Calculated properties

Compound; Space group; Case; Theory; Calculated bandgap energy [eV]; experimental value
TiSi2O6; C222; -; HSEsol; 5.79; -
Mg6As3Bi; R-3m; -; PBE; 0.00; -
ScBN2; P-3m1; on the lattice of AlBN2; rev-vdW-DF2; 0.00; -
ZnSiN2; R3m; -; GLLB-SC; 1.73; -
PSN (Pb2ScNbO6); P4/mmm; -; HSEsol; 2.33; Pb2ScNbO6 (alloy, Pm-3m): band gap 3.2 eV (optical absorption edge)
AlN; Fm-3m; +1% biaxial strain in the (111) plane; HSE06@PBE; 5.68; unstrained AlN (hexagonal, P63mc): band gap 6.0 eV
B3PAs2; Imm2; +2.4% biaxial strain in the (100) plane; HSE06@PBE; 1.63; -
Cd3Pb3S5Se; P3m1; -; MS2; 0.62; -
Sc2PbS4; Pnma; -; PBE; 1.64; -
GeSiO4; C2221; -; rSCAN; 5.00; -
WMo2; Fmmm; -2% biaxial strain in the (100) plane; PBE; 0.00; -
Zn3S2Se; P3m1; -; PBE+D3; 1.49; -